Calculated properties

fcc iridium in Fm-3m, No. 225 was studied in revPBE, where its average volume per atom equals 14.6 Å³ per atom. As measured, it has a volume of 14.15 Å³/atom (diffraction).
TiW2 in Fmmm, No. 69 was studied in PBEsol, where its average volume per atom equals 15.7 Å³ per atom.
SnPb3Se4 in Pm-3m was studied in r²SCAN, where its average volume per atom equals 29.0 Å³ per atom.
Within PBEsol, YGaO3 in R32, No. 155 is found to have an average volume per atom of 12.0 Å³ per atom.
Cs2CdHgF6 in Fm-3m, No. 225 was studied in PBE, where its average volume per atom equals 19.6 Å³ per atom.
CuCrS2 (copper chromium disulfide) in R3m, No. 160 was studied in PET-OMat-S (machine-learned potential), where its average volume per atom equals 16.4 Å³ per atom. Experiment gives it a volume of 16.35 Å³/atom (300 K, diffraction).
ZnSnO3 (zinc tin trioxide) in C2/m, No. 12 was studied in PBE, where its average volume per atom equals 12.8 Å³ per atom.
CdHgBe2S4 in P3m1, No. 156 was studied in PET-OMat-S+D3(BJ) (machine-learned potential), where its average volume per atom equals 19.3 Å³ per atom.
BiSc3SeTe5 in Cm was studied in LDA, where its average volume per atom equals 27.9 Å³ per atom.
TaSnS4 in P2/m, No. 10 was studied in LDA, where its average volume per atom equals 20.6 Å³ per atom.
Hf2Zr2CN3 in Cmmm, No. 65 was studied in r²SCAN, where its average volume per atom equals 12.1 Å³ per atom.
Within LDA, PbSe (lead monoselenide) in Cmcm, No. 63 is found to have an average volume per atom of 26.6 Å³ per atom. When PbSe (Fm-3m) is measured, the volume is 28.71 Å³/atom (diffraction).
CuAu-type NiPt was studied in SevenNet-l3i5 (machine-learned potential), where its average volume per atom equals 13.4 Å³ per atom.
ZnTe (zinc telluride) in F-43m, No. 216 was studied in PET-MAD-S 1.6 (machine-learned potential), where its average volume per atom equals 28.5 Å³ per atom. Experiment gives it a volume of 28.22 Å³/atom (diffraction).
ordered Ga0.75Al0.25As in Cm, No. 8 was studied in PBE, where its average volume per atom equals 23.9 Å³ per atom.
Ti4Fe3Co in Im-3m, No. 229 was studied in PBEsol, where its average volume per atom equals 12.4 Å³ per atom.
Na2CdSnS4 in I-42m, No. 121 was studied in PBEsol, where its average volume per atom equals 21.7 Å³ per atom.
In2Al8P5SbAs4 in Cm, No. 8 was studied in r²SCAN, where its average volume per atom equals 23.2 Å³ per atom.
PI3 (phosphorus(III) iodide) in R-3, No. 148 was studied in PBE+D3(BJ), where its average volume per atom equals 35.6 Å³ per atom.
KTaO3 (potassium metatantalate) in Amm2, No. 38 was studied in PW91, where its average volume per atom equals 13.1 Å³ per atom. In experiments on KTaO3 (Pm-3m), the volume is 12.69 Å³/atom (298 K, diffraction).
Within MACE-MPA-0 (machine-learned potential), InGaMgO4 in R3m, No. 160 is found to have an average volume per atom of 12.1 Å³ per atom.
tetragonal rutile vanadium(IV) oxide was studied in SevenNet-0 (machine-learned potential) (remark: doubtful: it relaxed to a cell whose proportions differ from the given one's by over 8%), where its average volume per atom equals 10.3 Å³ per atom. Experimentally, it has a volume of 9.77 Å³/atom (diffraction).
Within MACE-MPA-0+D3(BJ) (machine-learned potential), SiGe3N4O2 in P1, No. 1 is found to have an average volume per atom of 13.4 Å³ per atom.
In2TeSe in Pmn21 was studied in PBE, where its average volume per atom equals 31.6 Å³ per atom.
Within PBE+D3, TeSe in C2, No. 5 is found to have an average volume per atom of 29.6 Å³ per atom.
Within PET-OMAD-S (machine-learned potential), VW in Cmmm, No. 65 is found to have an average volume per atom of 14.4 Å³ per atom.
Cs3RbAu7Sn2 in R3m, No. 160 was studied in PET-OMat-S (machine-learned potential), where its average volume per atom equals 32.7 Å³ per atom.
CuAu-I-type GaSb0.5As0.5 was studied in PBE, where its average volume per atom equals 26.8 Å³ per atom.
Li2AlGaO4 in Pc was studied in r²SCAN, where its average volume per atom equals 10.4 Å³ per atom.
Within rev-vdW-DF2, GePBr in C2, No. 5 is found to have an average volume per atom of 27.7 Å³ per atom.
SnGeSi in C2, No. 5 was studied in vdW-DF-C09, where its average volume per atom equals 26.0 Å³ per atom.
Within Tersoff (force field), ordered Si0.75Ge0.25 in P-4m2, No. 115 is found to have an average volume per atom of 20.6 Å³ per atom.